Calculated properties

DFT-PBEsol gives wurtzite-derived ZnSiN$_2$ (uniaxial strain ε = -3% along [001]) a longest Zn bond length in the first coordination shell of 2.040 angstrom and a mean strain normal to the load axis of 0.685 %.
DFT-PBE gives body-centered cubic Au a D(E) averaged from about 0.2 eV below to about 0.2 eV above E$_F$ of 0.292 states/eV per atom and a ⟨v$_F$⟩ of 13.75 10⁵ m/s.
DFT-PBEsol predicts that ScGaN2 (space group P3m1) (on the lattice of InGaN2) has a theoretical E$_{gap}$ of 2.06 eV.
PET-OMat-S+D3(BJ) (machine-learned potential) predicts that IrSbSe (space group Pca2$_1$) has a formation energy of -0.50 eV/atom.
SevenNet-l3i5 (machine-learned potential) predicts that Si2CO6 (space group C222) (remark: without LO-TO splitting) has a highest optical phonon frequency at Γ of 1220 cm⁻¹.
DFT-PBE predicts that WMo$_7$N$_8$ (space group P2/m) (ε$_{biax}$ = +1% in the (100) plane) has a volume per atom of 10.2 A^3/atom.
SevenNet-0 (machine-learned potential) predicts that WC-type NbN (ε$_{biax}$ = +1.5% in the (0001) plane) has a softest optical mode frequency at q = 0 (negative if unstable) of 475.3 cm⁻¹.
DFT-PBEsol gives FeSe (space group P6$_3$/mmc) (opposite spins on successive (0001) layers) a volume per atom of 13.8 A^3/atom. When FeSe (P63/mmc) is measured, the volume is 17.06 Å³/atom (diffraction).
PBE+D3(BJ) gives B2NP (space group Pmm2) a CBM effective mass of 0.58 m_e.
DFT-PBE gives FeB-type TiSi (space group Pnma) (+1.2% biaxial strain in the (100) plane) a D(E) averaged from about 0.2 eV below to about 0.2 eV above E$_F$ of 0.318 states/eV per atom, a strain energy E$_s$ of 3.106 meV atom⁻¹ and a mean in-plane stress (negative in compression) of 3.255 GPa.
r²SCAN+D3(BJ)-ATM+SOC predicts that Bi$_2$Te$_3$ (space group R$\bar{3}$m) (ε$_{biax}$ = +1.6% in the (0001) plane) has a strain energy E$_s$ of 3.289 meV atom⁻¹ and a mean in-plane stress (negative in compression) of 0.927 GPa.
AM05 gives In5Ga2P4As3 (space group R3m) (remark: doubtful: it includes the strain energy of another functional's geometry) a formation energy of -0.21 eV/atom.
DFT (r2SCAN) predicts that AuInSe$_2$ (space group P3m1) has a D(E) averaged from about 0.2 eV below to about 0.2 eV above E$_F$ of 0.167 states/eV per atom and a ⟨v$_F$⟩ of 4.000 10⁵ m/s.
DFT-PBE gives Sr$_2$BiVO$_6$ (space group I4/m) (remark: doubtful) a CBM effective mass of 2.68 m_e.
PET-MAD-S 1.6 (machine-learned potential) predicts that Ir$_2$Pd (space group I4/mmm) (uniaxial strain ε = -1.5% along [001]) has a volume per atom of 14.4 A^3/atom.
PET-MAD-S 1.6+D3(BJ) (machine-learned potential) predicts that In$_3$Ga$_2$AlP$_6$ (space group P3m1) (ε$_{biax}$ = +1.2% in the (0001) plane) has a strain energy E$_s$ of 3.063 meV atom⁻¹ and a mean in-plane stress (negative in compression) of 1.801 GPa.
AM05 gives V$_2$Si$_3$Ge (space group Amm2) a D(E) averaged from about 0.2 eV below to about 0.2 eV above E$_F$ of 0.412 states/eV per atom.
SevenNet-l3i5 (machine-learned potential) gives Ta$_2$Cl (space group C2/m) a formation energy of -0.08 eV/atom.
DFT-PBEsol gives Al4 Fe1 Hg1 Se8 (space group #216) ((001)-plane biaxial strain: +2.25%, cell clamped out of plane) an average nearest-neighbor distance ⟨d$_{NN}$⟩ of 2.537 angstrom, a min. Hg–1NN distance of 2.616 angstrom and a longest Hg bond length in the first coordination shell of 2.616 angstrom.
PET-OMat-S (machine-learned potential) gives TiCrAlC (space group P6$_3$mc) (remark: without LO-TO splitting) a highest optical phonon frequency at Γ of 676 cm⁻¹.
DFT (r2SCAN) predicts that Bi$_5$SbSe$_4$Te$_5$ (space group P3m1) (remark: doubtful: it includes the strain energy of another functional's geometry) has a formation energy of -0.30 eV/atom.
WC predicts that Co3Fe (space group C2/m) has a D(E) averaged from about 0.2 eV below to about 0.2 eV above E$_F$ of 0.964 states/eV per atom, a ⟨v$_F$⟩ of 2.973 10⁵ m/s, a spin polarisation in the vicinity of the Fermi level of -48.60 % and a largest on-site spin moment of 2.457 Bohr magnetons.
GW (G₀W₀@PBE) predicts that W$_4$S$_3$Se$_5$ (space group Pm) has a theoretical lowest direct bandgap of 1.499 eV.
rigid-ion Morse (force field) predicts that MgSnSiO5 (space group Amm2) (+0.8% uniaxial strain along [001]) has a strain energy E$_s$ of 0.363 meV atom⁻¹ and a longitudinal stress in uniaxial tension (+) or compression (−) of 1.284 GPa.
MS2 predicts that MgCdGa2Al2O8 (space group Imm2) (+2% uniaxial strain along [100]) has a CBM effective mass of 0.28 m_e.
DFT-PBE predicts that La$_2$ScFeO$_6$ (space group P4/mmm) (remark: doubtful) has a net magnetization of 0.23 μB per atom.
DFT-PBEsol predicts that CsRbFe$_4$As$_4$ (space group Cmmm) (ε$_{biax}$ = -3.6% in the (100) plane) (remark: doubtful: it includes the strain energy of another functional's geometry) has a strain energy E$_s$ of 0.124 meV atom⁻¹.
MACE-MPA-0 (machine-learned potential) predicts that Ca$_2$AuInO$_4$ (space group P4/mmm) has a formation energy of -1.75 eV/atom.
DFT-PBE gives cubic Cs$_3$Sb (uniaxial strain ∥ [110]: -3%, transverse dimensions constant) a strain energy E$_s$ of 3.069 meV atom⁻¹ and a longitudinal stress in uniaxial tension (+) or compression (−) of -0.638 GPa.
DFT-PBE gives TiPd$_6$Ge$_3$Si$_3$ (space group P3m1) (remark: not the ground state) a D(E) averaged from about 0.4 eV below to about 0.4 eV above E$_F$ of 0.537 states/eV per atom, a spin polarisation in the vicinity of the Fermi level of 9.22 % and a largest on-site spin moment of 0.591 Bohr magnetons.
DFT (r2SCAN) gives Sc$_2$GeSnO$_7$ (space group Cm) a volume per atom of 13.4 A^3/atom.
DFT-PBE predicts that Sn$_3$Si$_4$Ge$_7$ (space group R3m) has a unit-cell parameter a of 4.144 angstrom, a c-axis length of 71.20 angstrom, a density of 4.595 g/cm³, an average nearest-neighbor distance ⟨d$_{NN}$⟩ of 2.496 angstrom, a min. Si–1NN distance of 2.415 angstrom and a longest Si bond length in the first coordination shell of 2.505 angstrom.